Simulation summary

antifluorite dimagnesium carbide(1 1 0) slab, 7.7 Å thin film
functional: hybrid DFT (HSE06)
computed smallest direct gap: 0.912 eV

monoclinic CuP4(0 1 0) slab in P2_1/c, no. 14, 9.7 Å thin film
functional: WC
remark: doubtful
density of states within about 0.2 eV of the Fermi level: 0.339 states/eV per atom

gittinsite (CaZrSi2O7)
functional: DFT (PBEsol)
volume: 12 Å³/atom
expt.: volume = 12.38 Å³/atom (diffraction)

tetragonal LiCu2TaSe4 in P-42m, no. 111, hafnium incorporated on the tantalum sublattice, 1/4 substitution
functional: hybrid DFT (HSE06)
computed widest gap near the Fermi level: 2.339 eV
computed gap between filled and empty levels: 0.000 eV

In5AsSb4 in Cm, neutral In vacancy (site 2 of 5), 30-atom cell, from the pure elements
functional: hybrid DFT (HSE06)
remark: doubtful: it includes the strain energy of another functional's geometry
formation energy: 3.3 eV

monoclinic In5Te6 in C2/m, no. 12, neutral carbon interstitial defect, calculated in a cell of 33 atoms
functional: hybrid DFT (HSE06)
density of states within about 0.4 eV of the Fermi level: 0.226 states/eV per atom

triclinic RbSeS2 in P1, no. 1
functional: DFT (r2SCAN)
remark: doubtful: it relaxed to a cell whose proportions differ from the given one's by over 8%
bulk modulus: 8 GPa

monoclinic FeCo6Ni2 in C2/m, no. 12
functional: MACE-MPA-0 (machine-learned potential)
elastic Debye temperature: 482.4 K